Computed values

| Compound | Space group | Case | Theory | Remark | Computed band gap [eV] | experiment |
|---|---|---|---|---|---|---|
| SnLuSbO6 | P312, trigonal | - | hybrid DFT (HSE06) | - | 4.7 | - |
| Ti5Os | Cmmm | - | DFT (r2SCAN) | - | 0.0 | - |
| AlY3Se6 | Cmc21, orthorhombic | - | r²SCAN+rVV10 | - | 2.1 | - |
| RbGeIO6 | P312, trigonal | - | hybrid DFT (HSE06) | - | 4.8 | - |
| GaFeMnO4 | Imma, orthorhombic | - | r²SCAN+U | - | 0.6 | - |
| Dy2O2(SO4) | C2/c | - | hybrid DFT (HSE06) | 4f levels left out | 7.1 | - |
| Bi2S3 | R-3m | - | HSE06+D3 | - | 1.1 | Bi2S3 (phase not stated): band gap = 1.3 eV (direct, approximate) |
| LiMn(PO4)(OH) | P-1 | - | hybrid DFT (HSE06) | - | 2.7 | - |
| Hf2Ba3O7 | I4/mmm, tetragonal | - | B3LYP | - | 5.5 | - |
| Ag2MgSiSe4 | I-42m | - | hybrid DFT (HSE06) | - | 1.8 | - |
| lutetium carbodiimide (Lu2(CN2)3) | R32, rhombohedral | - | hybrid DFT (HSE06) | - | 5.0 | - |
| Ba3Lu2In2O9 | R32 | - | DD-r²SCANH with spin-orbit coupling | - | 4.8 | - |
| GaFe2 | Pnma, orthorhombic | - | DFT (r2SCAN) | - | 0.0 | - |
| Nb3InO9 | P21/c, monoclinic | - | r²SCAN+rVV10 | - | 2.9 | - |
| Ta2Se9 | P-1, triclinic | - | hybrid DFT (HSE06) | - | 1.2 | - |
| Tl2Pt | I4/mcm, tetragonal | - | DFT (r2SCAN) | - | 0.0 | band gap = 0 eV (C16, a metal, no gap) |
| rhombohedral barium metatitanate | - | - | G0W0 with spin-orbit coupling | - | 4.2 | BaTiO3 (P4mm): band gap = 3.3 eV (n-type) |
| Mg2Na2O3 | P21/c, monoclinic | - | hybrid DFT (HSE06) | - | 4.2 | - |
| aluminium selenate (Al2(SeO4)3) | R-3, rhombohedral | - | DD-RSH-CAM with spin-orbit coupling | - | 8.6 | - |
| AlZn2AgSe4 | I-4, tetragonal | - | DD-RSH-CAM with spin-orbit coupling | - | 2.6 | - |
| SnZnRb2Te4 | I-42m, tetragonal | - | hybrid DFT (HSE06) | - | 1.4 | - |
| HfBaN2 | P4/nmm, tetragonal | - | G0W0 with spin-orbit coupling | - | 2.4 | band gap = 2.17 eV (polycrystal, optical absorption edge) |
| Tl6WO12 | R-3 | start: r²SCAN | GW (G0W0@r²SCAN) | - | 1.3 | - |
| monoclinic lanthanum(III) phosphate | - | - | DD-r²SCANH with spin-orbit coupling | - | 9.2 | band gap = 8.7 eV |